rev-vdW-DF2 gives an atomically thin sheet of MoSeTe [P3m1, #156] (2L) a computed energy gap of 0.6 eV. DFT-PBEsol predicts that PtS2(001) surface [Pa-3, #205] (8.7 Å slab) (remark: doubtful: the cells may differ in a second way, such as a distortion that only some of them made, so their differences needn't come from the stated change) has a mean distance to the closest neighbouring atom of 2.265 Å, a slab thickness between the outermost nuclei of 8.482 Å and a min. internuclear distance of 2.209 Å. DFT-PBE predicts that a neutral Se vacancy in Pb4SeS3 [Pm-3m] (32-atom cell, from the pure elements) (remark: doubtful) has a formation energy E_f of 2.2 eV. WC gives TiAu4(110) surface [I4/m, #87] (4.6 Å slab) an E_vac − E_F of 4.8 eV. MACE-MPA-0 (machine-learned potential) gives Lu2Co5RuB4 [Cmmm, #65] a Voigt–Reuss–Hill shear modulus of 105.3 GPa, an aggregate Young's modulus Y (VRH) of 267.1 GPa, a highest Gamma-point phonon wavenumber of the calculated cell of 688.4 cm⁻¹, an excess enthalpy over a mechanical mixture of P6/mmm LuCo3B2 and P6/mmm LuRu3B2 of 10.24 meV atom⁻¹, a ν_H of 0.268 and a longitudinal sound velocity v_l (polycrystalline) of 5.807 km s⁻¹. DFT (LDA) gives hcp Sc(0001) surface [P63/mmc, #194] (5.2 Å slab) an E_vac − E_F of 3.5 eV. In the lab, Sc (P63/mmc) shows a work function of 3.5 eV. DFT-PBEsol gives 1T-NiTe2(10-10) surface (13.3 Å slab) a specific surface energy of 0.7 J/m^2. DFT-r2SCAN predicts that the (010) surface of CdHgZn2S4 [Cm] (5.9 Å film) has an electron affinity χ of 3.8 eV. r2SCAN+rVV10 predicts that LaTeF(100) surface [P4/nmm, #129] (10.6 Å slab) has a computed energy gap of 1.6 eV. MACE-MPA-0+D3(BJ) (machine-learned potential) predicts that Sn on the Al site (site 1 of 3) in ordered In0.5Al1.5O3 [R3, #146] (1 out of 12) has a substitution energy of 4.9 eV. DFT-PBEsol predicts that WC-type CrC(11-20) surface [P-6m2, #187] (8.0 Å slab) (remark: doubtful) has an E_vac − E_F of 4.3 eV. WC predicts that the (0001) surface of Na3As-type Rb3As [P63/mmc] (16.3 Å film) (remark: doubtful: it includes the strain energy of another functional's geometry) has a specific surface energy of 0.3 J/m^2. DFT-r2SCAN predicts that Se substituting for C in Hf4C3N [Pm-3m] (1 in 12) (remark: doubtful: it includes the strain energy of another functional's geometry) has a substitution energy of 2.3 eV. DFT-PBEsol gives Be3ZnO4(110) surface [Amm2, #38] (5.1 Å slab) a mean distance to the closest neighbouring atom of 1.581 Å, a slab thickness between the outermost nuclei of 4.707 Å and a min. internuclear distance of 1.527 Å. DFT-PBEsol predicts that VWCo2Si2(010) surface [Pmc21, #26] (13.6 Å slab) has a DOS within ~0.2 eV of E_F of 0.955 states/eV per atom. DFT-PBEsol predicts that Ta2O5(010) surface [Cmmm, #65] (19.5 Å slab) has an electron affinity χ of 4.8 eV. In experiments on Ta2O5 (phase not stated), the electron affinity is 3.3 eV. r2SCAN+rVV10 gives In [I4/mmm, #139] a DOS within ~0.4 eV of E_F of 0.430 states/eV per atom. DFT-PBE gives the neutral Nb vacancy (3-fold site) in ordered Na0.5Li0.5NbO3 [R3, #146] (40-site supercell) an average outward relaxation of the first-neighbor shell around the defect of 0.765 Å and a largest atomic shift in the host crystal of 1.388 Å. DFT-PBE predicts that Lu3GaO6 [R-3, #148] has a m_e* of 0.41 mₑ. DFT-HSE06 gives BaTe3(100) surface [P-421m, #113] (7.9 Å slab) a computed energy gap of 1.7 eV. DFT-PBE gives Ag on the Pt site in L12 PtNi3 [Pm-3m, #221] (25% Ag doping) a lattice parameter a of 3.665 Å, a doped-site bond distance d_avg, averaged over the 12 nearest neighbours of 2.617 Å and a change in cell volume per atom of 0.804 %. DFT (LDA) predicts that WTe2 [Pmn21, #31] (remark: doubtful: it includes the strain energy of another functional's geometry) has an E_f of -0.1 eV per atom. In the lab, WTe2 (Pmn21) shows a formation enthalpy of -38 kJ/mol (single crystal, 298.15 K, fluorine combustion calorimetry). PBE0 predicts that ordered In0.6Ga0.4As [Imm2, #44] has a computed energy gap of 1.2 eV. DFT-PBEsol predicts that ordered SnSe0.2Te0.8(11-20) surface [R-3m, #166] (4.4 Å slab) (remark: doubtful) has a computed min. direct gap of 0.902 eV.